Calculated properties

PET-OMat-S (machine-learned potential) predicts that C49 titanium disilicide (space group No. 63) has a volume per atom of 14.4 Å^3/atom. When TiSi2 (Fddd) is measured, the volume is 14.14 Å³/atom (diffraction).
DFT-PBEsol predicts that SnPtS2Te2 (space group No. 44) has a volume per atom of 25.5 Å^3/atom.
DFT-r2SCAN gives Li2SrAg2P2 (space group No. 166) a volume per atom of 18.5 Å^3/atom.
HISS predicts that Y5ScAsS5 (space group No. 1) has a volume per atom of 20.9 Å^3/atom.
DFT-HSE06 gives Pb2CN2BrCl (space group No. 8) a volume per atom of 23.1 Å^3/atom.
DFT-PBEsol predicts that BaAu2GaSi (space group No. 129) has a volume per atom of 21.3 Å^3/atom.
PET-OMat-S (machine-learned potential) gives Co7Ag3 (space group No. 38) a volume per atom of 13.2 Å^3/atom.
DFT-HSE06 predicts that CaZnCdTeO6 (space group No. 146) has a volume per atom of 12.5 Å^3/atom.
DFT-PBEsol predicts that VPd (space group No. 129) has a volume per atom of 13.8 Å^3/atom.
r2SCAN+rVV10 predicts that inverse Heusler Fe2CoSi (space group F-43m) has a volume per atom of 10.7 Å^3/atom.
MACE-MPA-0+D3(BJ) (machine-learned potential) gives As3SeS2Cl3 (space group No. 146) a volume per atom of 25.1 Å^3/atom.
DFT-HSE06 gives Sr4PbS5 (space group No. 139) a volume per atom of 27.3 Å^3/atom.